Computed values

According to SG4, Ta5W4Cu [No. 123] has a density of states within about 0.2 eV of the Fermi energy of 0.825 states/eV per atom.
At the HSE06 hybrid DFT level, the (100) surface of TiMo2Ga2 [No. 127] (13.3 Å film) shows a theoretical band gap Eg of 0.00 eV.
According to r2SCAN meta-GGA, the (100) surface of ordered In0.2Ga0.8P [No. 119] (5.9 Å film) has an E_surf of 0.92 J/m^2.
According to r2SCAN meta-GGA, AuInO2 [No. 166] has a theoretical band gap Eg of 0.26 eV.
At the optB88-vdW level, the neutral point defect V_Pt (7-fold site) in Nb4Pt5Ge5 [No. 5] (28-atom cell, from the pure elements) shows a formation energy of 2.50 eV.
At the HSE06 hybrid DFT level, Ti4CuBi2 [No. 140] shows a density of states within about 0.4 eV of the Fermi energy of 0.819 states/eV per atom.
According to GAM, the point defect Si_Sb in FrMnSb [No. 129] (1 in 8) has a theoretical maximum bandgap in the neighbourhood of the Fermi energy of 0.329 eV and a theoretical energy gap between occupied and unoccupied states of 0.000 eV.
At the HSE06 hybrid DFT level, the point defect Ag_In in SrMg2PtIn [No. 107] (1 in 5) shows a density of states within about 0.4 eV of the Fermi energy of 0.434 states/eV per atom.
At the DFT-LDA level, the (110) surface of ZrNb2Mo [P4/mmm] (6.8 Å film) (remark: doubtful: it includes the strain energy of another functional's geometry) shows an E_surf of 2.47 J/m^2.
According to DFT-LDA, the (11-20) surface of Hf2Ni4ZnAl [P-3m1] (10.1 Å film) has a work function Φ of 4.27 eV.
According to r2SCAN meta-GGA, the (110) surface of HfZrAg [No. 107] (9.0 Å film) has a theoretical band gap Eg of 0.00 eV.
At the HLE17 level, the point defect Ge_Si (site 2 of 2) in PdSi3P4 [No. 121] (1 in 12) shows a theoretical maximum bandgap in the neighbourhood of the Fermi energy of 0.527 eV and a theoretical energy gap between occupied and unoccupied states of 0.527 eV.
At the PET-OMAD-S (machine-learned potential) level, Pb substituting for Bi in YTl2BiS4 [P2/m] (1 in 4) shows a substitution energy of 0.18 eV.
At the HSE06 hybrid DFT level, the (10-10) surface of Rh2Ga2Ge [No. 164] (7.2 Å film) shows a work function Φ of 4.59 eV.
At the r2SCAN meta-GGA level, a (0001) slab of Mn3Fe (about 12 Å thick ({0001} on the underlying hexagonal axes), with Sn for the outermost Fe) shows a work function Φ of 4.35 eV.
According to r²SCAN+D3(BJ), AsAgSe2 [R-3m] has a V/N of 21.0 Å³ per atom. Experimentally, it has a volume of 22.54 Å³/atom (diffraction).
At the r2SCAN meta-GGA level, NbV3Mo2Si4 [No. 38] shows an average distance d_avg from V to the 6 nearest atoms of 2.515 Å.
According to PET-MAD-S 1.6 (machine-learned potential), Zr4SiC2 [No. 63] has a formation energy of -0.95 eV/atom.
According to DFT (PBEsol), the (001) surface of Ta9Nb2 [No. 12] (10.9 Å film) has a density of states within about 0.2 eV of the Fermi energy of 1.312 states/eV per atom.
At the mBJ level, tetragonal perovskite SnTiO3 [P4mm] shows an onset energy of strong light absorption (abs. coeff. 10/μm) of 2.806 eV, a R(589 nm) of 18.98 %, a n(589 nm) of 2.544, an imaginary refractive index (589 nm) of 0.000, a n(193 nm) of 2.576 and an imaginary refractive index (193 nm) of 1.505.
According to DFT (PBEsol), CaLaS2 [No. 123] has a formation energy of -2.20 eV/atom.
According to sX-LDA, a (11-20) slab of Ba2Pt (about 9 Å thick, with Cu for the outermost Pt) (remark: doubtful: this k-mesh is coarse for a metal) has a work function Φ of 2.59 eV.
According to GFN1-xTB (tight binding), Hf substituting for Zr (site 2 of 2) in Zr2WMoS8 [Pm] (1 in 8) has a density of states within about 0.4 eV of the Fermi energy of 0.505 states/eV per atom.
At the WC level, the (100) surface of LaCo2B2 [No. 139] (7.1 Å film) shows a density of states within about 0.2 eV of the Fermi energy of 0.802 states/eV per atom.
At the MACE-MPA-0 (machine-learned potential) level, Ga3NAsSb [No. 44] (remark: doubtful: it relaxed to a cell whose proportions differ from the given one's by over 8%) shows a V/N of 20.5 Å³ per atom.
According to HSE06 hybrid DFT, a (100) slab of Rb2AuCuTe2 (about 8 Å thick (on the ordered crystal's own axes), with Tl for the outermost Rb) has an absorbed-to-incident intensity ratio I_abs/I0 at 589 nm (free-standing film) of 12.45 % and an absorbed-to-incident intensity ratio I_abs/I0 at 193 nm (free-standing film) of 7.366 %.
At the r2SCAN meta-GGA level, Zr5BSn3 [No. 193] shows a lattice constant a of 8.551 Å and a lattice constant c of 5.830 Å.
At the PBEsol+DMFT level, the point defect Ti_Cr in MnZnCr4S8 [No. 119] (1 in 8) shows a maximum dynamically screened moment of a d shell in the paramagnetic state of 4.697 μB and a largest unscreened (instantaneous) d-shell local moment of 4.731 μB.
At the MACE-MPA-0+D3(BJ) (machine-learned potential) level, the neutral point defect V_Al in copper aluminium diselenide (CuAlSe2) [No. 84] (32-atom cell, from the pure elements) (remark: doubtful: the cell, or its vacuum, may be too small for this result) shows a formation energy of 1.82 eV.
At the DFT (PBEsol) level, the point defect Sr_Cd in zinc blende cadmium sulphide (1 in 16) shows a lattice constant a of 5.869 Å, a mean dopant-site bond length (CN = 4) of 2.800 Å and a ΔV_atom/V_atom of 2.295 %.
According to PET-MAD-S 1.6 (machine-learned potential), the neutral point defect Pb_Sn (site 1 of 3) in Pb4Sn3S5Se2 [No. 8] (42-atom cell, from the pure elements) has a formation energy of -0.60 eV.
At the AM05 level, Mo substituting for Cr in Sc2CrH6 [Fm-3m] (1 in 4) (remark: doubtful: it includes the strain energy of another functional's geometry) shows a substitution energy of 0.44 eV.